Computed values

Within revPBE, cubic Zr3Ce (Pm-3m) is found to have a formation energy of 0.12 eV/atom. Within PW91, monoclinic HfSiC2 (Cm) (remark: doubtful: it includes the strain energy of another functional's geometry) is found to have a formation energy of -0.26 eV/atom. trigonal MoNbN2 (P-3m1) was studied in LDA, where its formation energy equals -1.35 eV/atom. PbTi2SnO6 (Fm-3m) was studied in MACE-MPA-0 (machine-learned potential), where its formation energy equals -2.39 eV/atom. Within MACE-MPA-0 (machine-learned potential), rhombohedral Ag2SeP (R-3m) is found to have a formation energy of 0.22 eV/atom. hexagonal VZr2N (P6_3/mmc) was studied in PBE (remark: doubtful: it includes the strain energy of another functional's geometry), where its formation energy equals -0.65 eV/atom. cubic cobalt diselenide was studied in PBEsol, where its formation energy equals -0.38 eV/atom. In experiments on it, the formation enthalpy is -92.5 kJ/mol (298.15 K, from cell measurements at 343 to 431 K, electrochemical cell). In2AsBi (P-4m2) was studied in LDA, where its formation energy equals 0.05 eV/atom. Within PBEsol, rhombohedral ordered SbTe0.5Se0.5 (R-3m) is found to have a formation energy of -0.04 eV/atom. Within r²SCAN, orthorhombic ordered Si0.5Ge0.5O2 (Cmmm) is found to have a formation energy of -2.37 eV/atom. Within PBE, orthorhombic WTa (Amm2) is found to have a formation energy of -0.06 eV/atom. monoclinic NiHfGeSi (Pm) was studied in PBEsol, where its formation energy equals -0.42 eV/atom. Within r²SCAN, W6HgSiSe6 (P-6) (remark: doubtful: it includes the strain energy of another functional's geometry) is found to have a formation energy of -0.03 eV/atom. orthorhombic Sn4CSi3 (Pmm2) was studied in PET-OMat-S (machine-learned potential), where its formation energy equals 0.42 eV/atom. Within PBEsol, tetragonal Ni2SeO (P4/mmm) is found to have a formation energy of -0.05 eV/atom. cubic FePt (Pm-3m) was studied in PBE (remark: not the ground state), where its formation energy equals -0.06 eV/atom. Experiment gives FePt (P4/mmm) a formation enthalpy of -46 kJ/mol (high-temperature direct synthesis calorimetry). Within PBE, tetragonal Pd3PtSi4 (P4mm) is found to have a formation energy of -0.52 eV/atom. monoclinic ordered Mg0.5Zn0.5TiO3 (Cm) was studied in PBEsol, where its formation energy equals -2.70 eV/atom. phenacite-type germanium nitride (initialized in the P63/m phase) was studied in PBEsol+D3(BJ) (remark: doubtful: it includes the strain energy of another functional's geometry), where its formation energy equals -0.20 eV/atom. In the lab, Ge3N4 (phase not stated) shows a formation enthalpy of -63 kJ/mol. tetragonal GeSc2S2Te2 (I-4m2) was studied in PET-OMat-S (machine-learned potential), where its formation energy equals -0.96 eV/atom. orthorhombic W3TiN2 (Imm2) was studied in PET-OMat-S (machine-learned potential), where its formation energy equals -0.43 eV/atom. orthorhombic AlIn2N2Sb (Imm2) was studied in AM05, where its formation energy equals -0.06 eV/atom. Within LDA, hexagonal ZnCaGeSe3 (P-6) (remark: doubtful: it includes the strain energy of another functional's geometry) is found to have a formation energy of -0.58 eV/atom. Within PBE, cubic NbFeCaPbO6 (F-43m) is found to have a formation energy of -2.04 eV/atom.